formula & space group & functional & volume [Å³/atom] & experimental value \\
\hline
ScZr$_{4}$Te$_{8}$ & No. 166 & r²SCAN+rVV10 & 29 & - \\
Ca$_{3}$Ag$_{3}$SiP$_{2}$ & No. 189 & r2SCAN meta-GGA & 20 & - \\
Tc$_{2}$Al & No. 139 & r2SCAN meta-GGA & 14 & - \\
O3-lithium chromium oxide & - & r²SCAN+U & 9 & volume 8.76 Å³/atom (diffraction) \\